Q: What does LDA give for the (010) surface of Ti4CuSi4 (C2/m) (7.2 Å film) (remark: doubtful: it includes the strain energy of another functional's geometry)?
A: The surface energy per unit area is 2.83 J/m².

Experimentally, undoped MoO3 (Pnma) has a band gap of 2.8 eV (powder, diffuse reflectance).
Task: estimate the rSCAN result for the neutral lithium interstitial in MoO3 (Pnna, no. 52) (supercell size: 32 atoms).
Answer: calculated maximum gap around the Fermi energy 2.157 eV and calculated E_gap (HOMO-LUMO) 0.000 eV

Task: estimate the r2SCAN+D3(BJ) result for TaNbS4 (C2/m, no. 12).
Answer: density 5.796 g/cm3, mean nearest-neighbor separation 2.458 Å, lattice parameter a 24.70 Å, unit-cell parameter b 3.323 Å, c-axis lattice parameter 5.772 Å and β angle of the conventional unit cell 103.5 °

Q: What does r2SCAN+SOC give for Sc3SeS2(0 0 1) surface (Immm, no. 71) (16.7 Å thin film)?
A: The workfunction is 2.91 eV.